DFT results

When the (11-20) surface of CdZnTe2 (R3m) (4.5 Å film) is calculated with PBE0@PBE, the calculated Eg is 3.53 eV.
We ran vdW-DF-cx on the V_{Y}⁰ defect (site 3 of 3) in Y3GaAlN5 (#8) (relative to the pure elements, supercell of 30 atoms) (remark: doubtful: it includes the strain energy of another functional's geometry) and found that its formation energy is 8.12 eV.
When ZnIn2Te4 (I-42m) is calculated with HSE06@PBE, the calculated Eg is 1.30 eV. As measured, ZnIn2Te4 (β, chalcopyrite type) has a band gap of 1.4 eV.
We ran DFT (PBEsol) on the (10-10) HfCoGa surface (#189) (11.9 Å thick film) and found that its workfunction is 4.18 eV.
We ran PET-MAD-S 1.6+D3(BJ) (machine-learned potential) on the V_{S}⁰ defect in Al2SeS (#187) (relative to the pure elements, supercell of 32 atoms) and found that its formation energy is 4.39 eV.
We ran DFT (PBEsol) on the Sn_{i}⁰ defect in tin (#194) (relative to the pure elements, supercell of 32 atoms) and found that its formation energy is 1.00 eV.
When CsRbAgInCl6 (#216) is calculated with DFT (PBE), the electron effective mass m* is 0.27 m_0.
When a sheet of α-titanium tribromide (layer count 2) is calculated with PBE+D3(BJ), the avg. NN distance rNN is 2.573 Å, the distance between the outermost atomic planes is 9.251 Å and the mean interlayer d-spacing is 6.223 Å.
When a sheet of α-germanium selenide (#62) (layer count 4) is calculated with optB86b-vdW, the ionisation energy is 4.67 eV. When GeSe (orthorhombic (GeS-type, Pnma)) is measured, the ionisation energy is 5.47 eV (photoemission).
We ran DFT (PBE) on the (110) zinc-blende SiGe surface (film thickness: 6.0 Å, termination: H) and found that its centre-to-centre vertical distance between the film's highest and lowest atoms other than hydrogen is 3.893 Å and its shortest distance between non-H atoms is 2.405 Å.
We ran DFT (PBEsol) on a neutral Li vacancy in LiAlSn2O6 (R3) (40-atom cell) and found that its average displacement of first-nearest-neighbor atoms away from the defect site is 0.093 Å and its largest displacement magnitude among host-lattice atoms is 0.117 Å.
We ran PBE+D3(BJ) on TaNbW2S4Se4 (P-6m2) and found that its stiffness matrix element C33 is 70.81 GPa, its stiffness matrix element C44 is 15.27 GPa and its highest phonon frequency at q = 0 for the cell used in the calculation is 400.9 cm^-1.
When the (100) surface of Pt4GeSi (C2/m) (6.6 Å film) is calculated with DFT (PBE) (remark: doubtful), the average DOS within approximately ±0.2 eV of the Fermi level is 0.216 states/eV per atom.
When the (10-10) indium nitride surface (9.3 Å thick film) is calculated with DFT (PBE), the electron affinity is 4.78 eV. As measured, InN (P63mc) has an electron affinity of 5.8 eV.
When ZrGeSi4N8 (Pm) is calculated with DFT (PBE), the average nearest-neighbor distance around Ge (CN = 4) is 1.888 Å and the average nearest-neighbor distance around Zr (CN = 4) is 2.015 Å.
When the (001) surface of rutile HfO2 (P42/mnm) (9.6 Å film) is calculated with HSE06@PBE, the calculated Eg is 5.52 eV. Measurements on bulk HfO2 (amorphous) find a band gap of 5.7 eV (electron energy loss spectroscopy).
We ran optB86b-vdW on the (11-20) PbCdSSe surface (#160) (6.1 Å thick film) (remark: doubtful: it includes the strain energy of another functional's geometry) and found that its surface energy γ is 0.52 J/m2.
We ran HSE06@PBE on 4H-silicon carbide (#186) and found that its calculated Eg is 3.18 eV. In experiments on it, the band gap is 3.2 eV (4H, 300 K).
We ran HSE06+D3(BJ) on In4Al3GaS4Se4 (#6) and found that its calculated Eg is 1.86 eV.
When Mn2Fe2Ni7Pt5 (#121) is calculated with DFT (PBE), the density is 12.88 g/cm3, the avg. NN distance rNN is 2.588 Å, the a is 5.266 Å, the lattice parameter c is 14.95 Å, the average nearest-neighbor distance around Ni (CN = 12) is 2.631 Å and the average nearest-neighbor distance around Pt (CN = 12) is 2.645 Å.
When MoAsP (#8) is calculated with WC, the average DOS within approximately ±0.4 eV of the Fermi level is 0.329 states/eV per atom.
We ran vdW-DF-cx on the H_{i}⁰ defect in silica (#33) (24-atom supercell) and found that its total magnetic moment per cell is 1 μ_B and its largest single-site spin moment (m_max) is 0.760 μ_B.
We ran DFT (PBE) on the V_{Zn}⁰ defect in MgZnO2 (#65) (32-atom supercell) and found that its total magnetic moment per cell is 2 μ_B and its largest single-site spin moment (m_max) is 0.384 μ_B.
We ran r2SCAN meta-GGA on the (11-20) surface of Al4N3P (P3m1) (8.2 Å film) and found that its surface energy γ is 0.99 J/m2.
When CeFeNiSi (#63) is calculated with DFT (PBE) (remark: doubtful), the average DOS within approximately ±0.2 eV of the Fermi level is 1.363 states/eV per atom and the spin polarization near EF is 35.81 %.
When MgCdTe2 (R3m) is calculated with DFT (PBEsol), the volume per atom is 34.4 Å^3/atom.
We ran DFT (PBEsol) on the (001) anticotunnite sodium sulfide surface (4.2 Å thick film) and found that its surface energy γ is 0.33 J/m2.
We ran Stillinger-Weber (force field) on Hg4SeTe3 (#25) and found that its volume per atom is 32.2 Å^3/atom.
We ran DFT (PBEsol) on Zn substituting for Al (site 1 of 2) in ScGaAl2N4 (P3m1) (1 in 8) and found that its calculated widest DOS gap near the Fermi level EF is 2.672 eV and its calculated gap between the highest occupied and lowest unoccupied levels is 0.000 eV.
When the (11-20) surface of GaAlN2 (P3m1) (9.5 Å film) is calculated with HSE06@PBE, the calculated Eg is 3.48 eV.
We ran HSE06@PBE on the (100) GaAlS3 surface (#12) (15.1 Å thick film) and found that its calculated minimum vertical band gap is 2.043 eV.
When CdPdO2 (Pmna) is calculated with DFT (PBEsol), the G_VRH is 18.36 GPa, the isotropic Young's modulus in the Voigt–Reuss–Hill (VRH) scheme is 52.77 GPa, the ν_VRH is 0.437, the longitudinal acoustic velocity (polycrystalline average) is 4.698 km/s and the shear sound speed (polycrystalline) is 1.569 km/s.